Calculations on BaAg$_{2}$Si$_{2}$ (space group No. 139) ((110) biaxial strain, ε = -2%) with HSE06 yield a volume of 21.3 Å^3/atom. With WC, we obtain for K3PbSe3 (space group C2/m) a volume of 34.0 Å^3/atom. With HSE06, we obtain for FeNiAl$_{2}$ (space group No. 123) a volume of 11.5 Å^3/atom. Calculations on ZnCrO$_{3}$ (space group No. 148) with GAM yield a volume of 10.5 Å^3/atom. With r2SCAN, we obtain for Ag$_{3}$BiTe$_{4}$ (space group No. 121) a volume of 34.0 Å^3/atom. Calculations on BaSrO$_{4}$ (space group No. 59) (superlattice period 2 + 2) with r2SCAN yield a volume of 16.8 Å^3/atom. Calculations on Zr5VC2N4 (space group P-6m2) with PBEsol yield a volume of 11.5 Å^3/atom. Calculations on CuPbBi (space group No. 216) with HSE06 yield a volume of 25.9 Å^3/atom. With HSE06, we obtain for RhCuTe$_{4}$ (space group No. 10) a volume of 25.5 Å^3/atom. Calculations on beta-cristobalite silicon(IV) oxide (space group No. 122) (uniaxial strain ∥ [110]: +2%) with mBEEF yield a volume of 15.5 Å^3/atom. In the lab, unstrained SiO2 (P3221) shows a volume of 12.57 Å³/atom (diffraction). Calculations on Hf$_{2}$Zr$_{2}$S$_{3}$Se$_{5}$ (space group No. 156) ((0001) biaxial strain, ε = +1.5%) with rev-vdW-DF2 yield a volume of 24.4 Å^3/atom. Calculations on Zn$_{2}$Sn$_{2}$As$_{3}$Sb (space group No. 5) with PBEsol yield a volume of 26.4 Å^3/atom. With HSE06, we obtain for Li3YSc2S3Te3 (space group P31m) a volume of 24.7 Å^3/atom. Calculations on calcium dioxide (space group No. 15) with PBEsol yield a volume of 12.2 Å^3/atom. Calculations on Nb3In (space group Pm-3n) (at 6 GPa) with r2SCAN yield a volume of 18.1 Å^3/atom. As measured, Nb3In (Pm-3n) at ambient pressure has a volume of 18.64 Å³/atom (diffraction). Calculations on indium(II) selenide (space group No. 2) with rVV10 yield a volume of 27.9 Å^3/atom. Calculations on anhydrous magnesium sulfate (space group No. 63) (5 GPa) with PBEsol yield a volume of 10.4 Å^3/atom. In the lab, MgSO4 (Cmcm) at ambient pressure shows a volume of 11.03 Å³/atom (300 K, diffraction). With PBEsol, we obtain for VCr3Se5S (space group P1) a volume of 18.3 Å^3/atom. Calculations on Rb$_{2}$NbMnF$_{6}$ (space group No. 225) with r2SCAN yield a volume of 16.0 Å^3/atom. With r2SCANh, we obtain for Al$_{3}$PAsSb (space group No. 8) a volume of 24.0 Å^3/atom. Calculations on PtHgF6 (space group R-3) with PBEsol+U yield a volume of 14.2 Å^3/atom. With r2SCAN+D3(BJ), we obtain for HfW$_{3}$Se$_{7}$Te (space group No. 156) a volume of 22.1 Å^3/atom. With r2SCAN, we obtain for aluminum(III) oxide (space group No. 160) a volume of 9.0 Å^3/atom. When Al2O3 (R-3c) is measured, the volume is 8.48 Å³/atom (diffraction). With PBEsol, we obtain for Ga$_{5}$AlPBi$_{5}$ (space group No. 156) a volume of 29.7 Å^3/atom. With r2SCAN, we obtain for Ga$_{2}$Al$_{2}$N$_{3}$Sb (space group No. 156) (5 GPa) a volume of 14.0 Å^3/atom. With r2SCAN, we obtain for NaAgF$_{2}$ (space group No. 166) a volume of 15.0 Å^3/atom. Calculations on AlB$_{3}$P$_{4}$ (space group No. 8) with r2SCAN yield a volume of 13.7 Å^3/atom. With r2SCAN, we obtain for Nb$_{4}$VN$_{5}$ (space group No. 38) a volume of 10.4 Å^3/atom. With r2SCAN, we obtain for Ag$_{2}$CaSnS$_{4}$ (space group No. 121) a volume of 25.6 Å^3/atom. Calculations on wurtzite magnesium telluride (space group No. 186) (1 GPa) with LDA yield a volume of 31.8 Å^3/atom. In the lab, MgTe (P63mc) at ambient pressure shows a volume of 32.42 Å³/atom (diffraction). With AM05, we obtain for LiIrGa2 (space group Fm-3m) a volume of 13.5 Å^3/atom. As measured, it has a volume of 13.53 Å³/atom (diffraction). Calculations on NbMo$_{4}$Si (space group No. 38) (uniaxial strain ∥ [001]: +2%) with BEEF-vdW yield a volume of 15.7 Å^3/atom.